Computed values

LDA gives Sr₂ZnWO₆ (strontium zinc tungstate) in P2₁/c, No. 14 a mean atomic volume of 12.1 Å³ per atom. In the lab, it shows a volume of 12.52 Å³/atom (diffraction).